compound, space group, case, theory, longitudinal acoustic velocity (polycrystalline average) [km s⁻¹], shear sound speed (polycrystalline) [km s⁻¹], Debye temperature from elastic constants [K], experiment
Mo3Ag, Pm-3n, -, MACE-MPA-0 (machine-learned potential), 5.881, 2.494, 333.3, -
AlSb, F-43m, -1.5% uniaxial strain along [110], PBEsol, 4.711, 2.616, 282.5, "unstrained AlSb (F-43m): longitudinal speed of sound = 4.85 km/s (298 K), transverse speed of sound = 2.84 km/s, Debye temperature = 292 K (referred to 0 K)"
B20 CoSi, P213, pressure: 4.5 GPa, PET-OMAD-S (machine-learned potential), 7.718, 4.272, 650.4, "CoSi (P213) at ambient pressure: Debye temperature = 625 K (single crystal, from elastic constants, from measured low-temperature elastic constants)"
ZnSe, -, +1% (001) biaxial strain, PBEsol, 4.368, 2.319, 273.4, "unstrained ZnSe (F-43m): longitudinal speed of sound = 4.27 km/s (298 K), transverse speed of sound = 2.46 km/s, Debye temperature = 271 K (calorimetric, extrapolated to 0 K)"
InP, -, -0.5% (001) biaxial strain, PBEsol, 4.811, 2.588, 293.0, "unstrained InP (F-43m): transverse speed of sound = 3.08 km/s; unstrained InP (zincblende, F-43m): longitudinal speed of sound = 5.13 km/s (300 K), Debye temperature = 321 K (0 K)"
Cu3TaTe4, P-43m, -, PET-OMAD-S (machine-learned potential), 2.831, 1.613, 181.9, -
cubic Ni3Si, Pm-3m, -, PBEsol, 6.961, 3.799, 578.4, -
rhombohedral Ta2TiB6, R-3m, -, PBEsol, 7.987, 4.994, 792.8, -